Computed values

## TiRuNiPt (Pmmm)
GGA-PBEsol results
atomic volume: 13.2 A^3/atom

## Zn7S3Te4 (Imm2)
GGA-PBEsol results
atomic volume: 23.9 A^3/atom

## URe2 (P63/mmc)
r²SCAN results
atomic volume: 17.9 A^3/atom
experimental value: volume = 18.24 Å³/atom (diffraction)

## Mg2ZnN2 (I4/mmm)
GGA-PBEsol results
atomic volume: 11.9 A^3/atom

## Nb3Mo3Si2 (R32)
r²SCAN+D3(BJ) results
atomic volume: 15.3 A^3/atom

## AgAuO3 (Cc)
HSE results
atomic volume: 13.0 A^3/atom

## BaSeP2O8 (C2/m)
HSE results
atomic volume: 14.0 A^3/atom

## Ta2Nb2N5 (Cm)
GGA-PBEsol results
atomic volume: 11.0 A^3/atom

## InAl4Sb5 (I-4m2)
GGA-PBEsol results
atomic volume: 30.2 A^3/atom

## IrAsTe (P21/c)
PET-MAD-S 1.6 (machine-learned potential) results
atomic volume: 20.7 A^3/atom

## Pt6Ag3AuCu4 (P1)
GGA-PBEsol results
atomic volume: 14.5 A^3/atom

## InGaS2 (C2/m)
BEEF-vdW results
atomic volume: 26.3 A^3/atom